{"formula": "Mg₂PBr", "sg": "No. 160", "case": "constrained to the Mg₂PI lattice", "xc": "HSE06@PBE", "theoretical Eg (direct) [eV]": 1.227}
{"formula": "cubic BaTiO₃", "sg": "No. 221", "case": "[110]–[001] shear strain: +2.25%", "xc": "PBEsol", "theoretical Eg (direct) [eV]": 1.775, "experiment": "unstrained BaTiO3 (Pm-3m): band gap = 3.41 eV (thermal gap from high-temperature equilibrium conductivity (above 600 C), conductivity minimum vs PO2)"}
{"formula": "cubic LaAlO3", "sg": "Pm-3m", "case": "+2% biaxial strain in the (111) plane", "xc": "GW (G0W0 from PBE)", "theoretical Eg (direct) [eV]": 4.761, "experiment": "unstrained LaAlO3 (R-3c): band gap = 5.6 eV (single crystal, optical measurement)"}
{"formula": "thortveitite-type Mg2As2O7", "sg": "C2/m", "xc": "LDA", "theoretical Eg (direct) [eV]": 3.027}
{"formula": "raspite (PbWO₄)", "case": "+1% strain applied along the [100] axis", "xc": "HSE06", "theoretical Eg (direct) [eV]": 3.693, "experiment": "unstrained PbWO4 (P21/c): optical gap = 3.75 eV (6 K, exciton band from reflectance with Kramers-Kronig analysis)"}
{"formula": "CuAu-ordered Al₀.₅Ga₀.₅As", "xc": "r2SCAN0", "theoretical Eg (direct) [eV]": 2.802}
{"formula": "scheelite-type KTcO₄", "case": "pressurized to 6 GPa", "xc": "HSE06", "theoretical Eg (direct) [eV]": 4.549}
{"formula": "SrHF", "sg": "No. 216", "xc": "GW (G0W0 from PBE)", "theoretical Eg (direct) [eV]": 7.735}